Simulation summary

amorphous Hf0.5Ti0.5O1.45N0.36 on GaN; r2SCAN with hybrid band edges (remark: a learned potential made the glass; this method failed a lab check: barrier for electrons); electron tunneling barrier 0.819 eV
MnPt(101) on top of NdRhO3(011); r2SCAN+rVV10 (remark: this method failed a lab check: work of separation); interfacial work of separation 2.22 J/m2
VIr3(110) on top of RbErO2(10-14); r2SCAN+rVV10; shortest distance across the interface 2.11 angstrom; interface dipole (ID) 3.62 eV
Im-3m W(110) on P41212 MgAs4(100); r2SCAN+rVV10; shortest distance across the interface 2.53 angstrom; interface dipole (ID) 0.42 eV
amorphous Y0.8Ca0.2O1.4 on GaN; r²SCAN (remark: a learned potential made the glass); gate insulator density ρ_ins 4.429 g/cm³; insulator's high-frequency relative permittivity ε_∞ 3.618
ScSi(010) on top of BeTe(110); r2SCAN+rVV10; shortest distance across the interface 2.55 angstrom; interface dipole (ID) -1.58 eV
amorphous Si0.9La0.1O1.67N0.19 on GaN; r2SCAN with hybrid band edges (remark: a learned potential made the glass); hole tunneling barrier 0.719 eV
PbTe (Fm-3m, no. 225); dielectric-dependent hybrid r2SCAN; calculated band-gap energy with spin-orbit effects included 0.43 eV [expt.: band gap = 0.19 eV (rock salt, 4 K, earlier experiment)]
Ni3B(001) on top of HgCdO2(100); r2SCAN+rVV10; shortest distance across the interface 1.30 angstrom; interface dipole (ID) 0.10 eV
Ga segregated at the SiO2/Si(001) interface on the Si site, roughened interface model, 1.69·10¹⁴ at./cm²; r²SCAN (remark: energies inside the insulator are largely the cost of charging the slab; an idealized interface; this method failed its lab check); relative energy E_rel on an interior Si lattice site (main interface site taken as zero) 0.16 eV; energy for Si-site substitution in the sixth atomic plane of Si with respect to the main interfacial site 0.18 eV; dopant energy on the Si lattice site in the third Si atomic layer from the interface, relative to the primary interface site 0.00 eV; site energy w.r.t. the main interface site (substitutional, 1st Si atomic layer) 0.48 eV; solute energy relative to the main interface site (Si site, second atomic layer on the Si side) 0.09 eV; interstitial energy in the SiO2 interior with respect to the main interface site 1.84 eV
tetragonal ZrO2(101) on top of Pt(111); r2SCAN+rVV10 (remark: it rests on a soft mode; this method missed its lab check); film's static dielectric constant along the surface normal 47.3
Pnma YAlO3(001) on Im-3m Mo(110); r2SCAN+rVV10 (remark: this method missed its lab check); film's static dielectric constant along the surface normal 17.3